DFT results

## ScInN2 (P4/mmm), 1 + 1 superlattice
PET-OMat-S (machine-learned potential) results
incompressibility: 177 GPa

## AlBNAs (R3m), -3% axial strain in the [0001] direction
PBEsol results
incompressibility: 166 GPa

## Na2AuSn (F-43m)
PET-OMAD-S (machine-learned potential) results
incompressibility: 44 GPa

## trigonal Bi2Mg3
PBE results
incompressibility: 37 GPa
observed: bulk modulus 37 GPa (trigonal CaAl2Si2-type, 300 K, equation of state fit to powder XRD)

## Bi3Ba (Pm-3m)
LDA results
incompressibility: 50 GPa

## rock salt ScN
PET-OMAD-S (machine-learned potential) results
incompressibility: 194 GPa
observed: bulk modulus 221 GPa (powder, synchrotron XRD in a diamond anvil cell to 53.9 GPa)

## Hg4Te3Se (P-43m)
PBE results
incompressibility: 36 GPa

## cubic Na3Sb (Fm-3m)
PBEsol results
incompressibility: 23 GPa

## Al3CuIr (P3m1)
r²SCAN results
incompressibility: 145 GPa

## Sn2NiCo (P4/mmm)
PET-OMat-S (machine-learned potential) results
incompressibility: 105 GPa

## Mo2PbSrO8 (I-4)
LDA results
incompressibility: 86 GPa

## VWCP (R3m)
PBEsol results
incompressibility: 243 GPa

## TaYO4 (I41/amd)
PET-OMAD-S (machine-learned potential) results
incompressibility: 134 GPa

## NaCl-type SrTe
LDA results
incompressibility: 39 GPa
observed: bulk modulus 40 GPa (powder, high-pressure X-ray diffraction)

## rock salt TiC, at 12 GPa
PBE results
incompressibility: 301 GPa
observed: TiC (NaCl structure, Fm-3m) at ambient pressure: bulk modulus 242 GPa (from elastic constants)

## Al2NP (R-3m)
LDA results
incompressibility: 157 GPa

## InAl3P4 (P-43m)
PET-OMAD-S (machine-learned potential) results
incompressibility: 78 GPa

## rock salt ZrN
PBEsol results
incompressibility: 270 GPa
observed: bulk modulus 248 GPa

## rock salt PbSe, at 8 GPa
PBEsol results
incompressibility: 88 GPa
observed: PbSe (Fm-3m) at ambient pressure: bulk modulus 50 GPa

## zircon-type VLuO4 (I41/amd)
PBEsol results
incompressibility: 147 GPa
observed: bulk modulus 147 GPa (powder, high-pressure X-ray diffraction in methanol-ethanol)

## AlB2-type HfB2 (P6/mmm)
PBEsol results
incompressibility: 266 GPa
observed: bulk modulus 282 GPa (powder, radial X-ray diffraction under pressure)

## Bi3Mg6Sb (Cm)
PET-OMAD-S (machine-learned potential) results
incompressibility: 38 GPa

## rock salt RbI, at 2 GPa
PBEsol results
incompressibility: 21 GPa
observed: RbI (NaCl structure, Fm-3m) at ambient pressure: bulk modulus 10.5 GPa (298 K, adiabatic)

## BaS3 (P-421m)
PBEsol results
incompressibility: 41 GPa